First-principles data

BiIn3Te2 [P-3m1]; the RPA on the volume (on r2SCAN's orbitals); RPA atomic volume 29.54 Å^3/atom
K2Al2As2O7 [P-3m1, trigonal]; the RPA on the volume (on r2SCAN's orbitals); RPA atomic volume 16.36 Å^3/atom
Th4PS3 [Pm-3m, cubic]; the RPA on the volume (on r2SCAN's orbitals); RPA atomic volume 23.32 Å^3/atom
Na2Al2TeS3 [Fmm2, orthorhombic]; the RPA on the volume (on PBEsol's orbitals); RPA atomic volume 22.76 Å^3/atom
SrSi7N10 [Pc, monoclinic]; the RPA on the volume (on r2SCAN's orbitals); RPA atomic volume 11.87 Å^3/atom
Na2BO2(OH) [Pnma, orthorhombic]; the RPA on the volume (on PBEsol's orbitals); RPA atomic volume 10.59 Å^3/atom [measured: volume 10.67 Å³/atom (diffraction)]
LaP3O9·3H2O [P-6, hexagonal]; the RPA on the volume (on r2SCAN's orbitals); RPA atomic volume 10.91 Å^3/atom [measured: volume 10.91 Å³/atom (298 K, diffraction)]
Na3SbO4 [P2/c, monoclinic]; the RPA on the volume (on PBEsol's orbitals); RPA atomic volume 12.23 Å^3/atom [measured: volume 12.21 Å³/atom (diffraction)]